Calculated properties

1. Sr3RuFe2O9 (P-3m1), -0.5% biaxial strain in the (11-20) plane: DFT-PBEsol mean atomic volume 11.3 Å³ per atom
2. Hf-Sc-Bi compound Hf3ScBi2 (P-4m2, tetragonal): DFT-r2SCAN theoretical energy gap 0.00 eV
3. anti-Ruddlesden–Popper Ca4As2O (I4/mmm), -0.75% biaxial strain in the (100) plane: DFT-PBEsol electron effective mass m* 0.25 m_e
4. Ba2Ir3Pt (C2/m): DFT-r2SCAN DOS within ~0.4 eV of E_F 0.832 states/eV per atom
5. beta-V2O5 (P21/m), +2% uniaxial strain along [010]: r2SCAN+D3(BJ) a 6.224 Å, b-axis lattice constant 3.620 Å, unit-cell parameter c 6.945 Å, mass density 3.861 g/cc, average nearest-neighbor distance 1.706 Å, min. O–1NN distance 1.575 Å; vs measured: V2O5 (P21/m): a = 7.102, b = 3.567, c = 6.274 Å (powder X-ray diffraction, on the paper's own axes); unstrained V2O5 (Pmmn): density = 3.357 g/cm³
6. Hf3Ge2 (hafnium germanide) (P4/mbm, tetragonal), +6.75% shear strain between [001] and [110]: MS1 DOS within ~0.2 eV of E_F 0.698 states/eV per atom
7. HfPtS2Se2 (Cm): optB88-vdW electron effective mass m* 0.40 m_e
8. Pb4STe3 (R-3m, rhombohedral), +3% biaxial strain in the (0001) plane: GW (G0W0@r2SCAN) theoretical energy gap 0.56 eV
9. Cr-Mo-Ir compound CrMoIr2 (P2/m, monoclinic): optB88-vdW (remark: doubtful: it includes the strain energy of another functional's geometry) formation enthalpy -0.25 eV per atom
10. Fe4AlSi3 (iron aluminum silicide) (P4/mmm, tetragonal): DFT-PBEsol mean atomic volume 10.4 Å³ per atom
11. Pb2RuTaO6 (lead ruthenium tantalum oxide) (P4/mmm, tetragonal), at 15 GPa: DFT-r2SCAN volumetric change -6.419 %
12. GaB2As2Sb (Imm2, orthorhombic), -0.5% biaxial strain in the (100) plane: mTASK DOS within ~0.2 eV of E_F 0.026 states/eV per atom
13. CIn4Cl6O (R3m, rhombohedral): DFT-HSE06 theoretical direct band gap 2.933 eV
14. MnIrO4 (manganese iridium oxide) (P2/m, monoclinic), +2% biaxial strain in the (100) plane: rVV10 DOS within ~0.2 eV of E_F 0.472 states/eV per atom, spin polarisation of the electronic states near the Fermi level 46.52 %, maximum site-projected spin moment 2.680 Bohr magnetons, total energy per atom referenced to zero strain 8.741 meV per atom, average of the two in-plane principal stresses (tension taken as positive) 6.050 GPa
15. Hf-Hg-Ga compound HfHgGa2 (P4/mmm, tetragonal): MACE-MPA-0 (machine-learned potential) lowest zone-center optical phonon frequency (negative if imaginary) 79.19 cm⁻¹
16. Pu (Fddd, orthorhombic), +3.6% biaxial strain in the (010) plane: DFT-HSE06 mean atomic volume 17.7 Å³ per atom; vs measured: unstrained Pu (P21/m): volume = 20.04 Å³/atom (diffraction)
17. Al4BP5 (I-4m2, tetragonal): DFT-HSE06 theoretical energy gap 1.78 eV
18. Hf4NbCrN6 (hafnium niobium chromium nitride) (Amm2, orthorhombic): DFT-PBEsol θ_D from the mean sound velocity 508.8 K
19. Fe3Zn (Fm-3m): WC magnetic moment per atom 1.69 μB/atom
20. TiSiC2 (P6_3mc, hexagonal): DFT-HSE06 theoretical direct band gap 1.886 eV
21. Nb-W compound Nb5W2 (R-3m, rhombohedral): DFT-HSE06 theoretical energy gap 0.00 eV
22. In2PbCl2Br2 (C2/m), +2.4% biaxial strain in the (001) plane, other dimensions held: MS1 theoretical direct band gap 2.195 eV
23. Sc3As2Te (P-3m1, trigonal): DFT-PBEsol lowest zone-center optical phonon frequency (negative if imaginary) 104.7 cm⁻¹
24. Fe-Mn-Pt compound Fe2Mn3Pt (P-3m1, trigonal), -2.4% biaxial strain in the (0001) plane: PET-OMat-S (machine-learned potential) total energy per atom referenced to zero strain 18.69 meV per atom, average of the two in-plane principal stresses (tension taken as positive) -10.56 GPa
25. Ta-Co-Ir compound TaCoIr (Pmmm, orthorhombic): DFT-PBEsol mean atomic volume 13.8 Å³ per atom
26. Ni-Ag-Cu compound Ni2AgCu5 (C2/m, monoclinic): DFT-HSE06 magnetic moment per atom 0.19 μB/atom
27. Pb3Te2Br2 (C2/m): DFT (LDA) (remark: doubtful: it includes the strain energy of another functional's geometry) formation enthalpy -0.65 eV per atom
28. RbFeF6 (rubidium iron fluoride) (R-3, rhombohedral): DFT-PBEsol c13 6.55 GPa, c33 37.14 GPa, c44 4.79 GPa, ν_VRH 0.292, longitudinal sound velocity v_l (polycrystalline) 2.768 km/s, polycrystalline transverse sound velocity 1.499 km/s
29. Fe-Co compound Fe3Co (Immm, orthorhombic): N12 DOS within ~0.2 eV of E_F 0.545 states/eV per atom, mean Fermi speed 4.279 10⁵ m/s, spin polarisation of the electronic states near the Fermi level -34.24 %, maximum site-projected spin moment 2.592 Bohr magnetons
30. antiperovskite Sr3SnO (Pm-3m), -2% biaxial strain in the (001) plane: TPSS mean atomic volume 26.8 Å³ per atom
31. Sc3InAl2N6 (scandium indium aluminum nitride) (Amm2, orthorhombic), -2.4% uniaxial strain along [010]: DFT-HSE06 mean atomic volume 10.5 Å³ per atom
32. Cr2B3 (chromium boride) (Cmcm, orthorhombic), +3.6% shear strain between [100] and [001]: OFR2 DOS within ~0.2 eV of E_F 0.623 states/eV per atom